Computed values

With PBE+D4, we obtain for Cu$_2$IN (space group C2, monoclinic) a volume of 20.0 Å³/atom.
With PBE, we obtain for Fe$_{16}$Si$_7$V$_6$ (space group Fm-3m, cubic) a volume of 11.7 Å³/atom.
With r²SCAN, we obtain for Ge$_7$Ir$_7$PtSi (space group Cm, monoclinic) a volume of 15.5 Å³/atom.
With PET-OMat-S (machine-learned potential), we obtain for ordered ZnSe$_{0.25}$S$_{0.75}$ (space group P-43m, cubic) a volume of 21.0 Å³/atom.
With r2SCAN+D3(BJ), we obtain for ordered WS$_{0.75}$Se$_{1.25}$ (space group P3m1, trigonal) (ε_[0001] = +1.5%, uniaxial) a volume of 19.8 Å³/atom.
With MACE-MPA-0 (machine-learned potential), we obtain for Co$_2$MoP$_4$V (space group P-6m2, hexagonal) (ε_[0001] = +3%, uniaxial) a volume of 12.8 Å³/atom.
With PBEsol, we obtain for VNiF (space group R3m) (-0.75% biaxial strain in the (0001) plane) a volume of 10.7 Å³/atom.
With PET-MAD-S 1.6 (machine-learned potential), we obtain for GaIn$_2$PSb$_2$ (space group P3m1, trigonal) a volume of 29.8 Å³/atom.
Calculations on SeTi (space group P6$_3$/mmc, hexagonal) with SevenNet-l3i5 (machine-learned potential) yield a volume of 17.3 Å³/atom. In the lab, it shows a volume of 17.06 Å³/atom (diffraction).
With r²SCAN, we obtain for ordered LiBr$_{0.5}$Cl$_{0.5}$ (space group R-3m, rhombohedral) a volume of 18.4 Å³/atom.
With PET-OMAD-S (machine-learned potential), we obtain for AuBi$_6$Ga$_3$In$_2$ (space group P3m1, trigonal) a volume of 33.7 Å³/atom.
With rev-vdW-DF2, we obtain for PbMgSe2 (space group Cm) a volume of 26.9 Å³/atom.
With SevenNet-0 (machine-learned potential), we obtain for ordered Na$_{0.5}$Li$_{0.5}$Ge$_2$O$_3$ (space group P-3m1, trigonal) a volume of 13.0 Å³/atom.
With PET-OMat-S (machine-learned potential), we obtain for AlGaInP$_3$ (space group P3m1, trigonal) (biaxial ε$_∥$ = -3%, (0001) plane) a volume of 21.6 Å³/atom.
With WC, we obtain for ordered Ba$_{0.5}$Sr$_{0.5}$TiO$_3$ (space group Fm-3m, cubic) (biaxial ε$_∥$ = -1.5%, (001) plane) a volume of 12.0 Å³/atom.
Calculations on Al4C2Ge (space group R3m) (at 6 GPa) with PET-OMAD-S (machine-learned potential) yield a volume of 13.4 Å³/atom.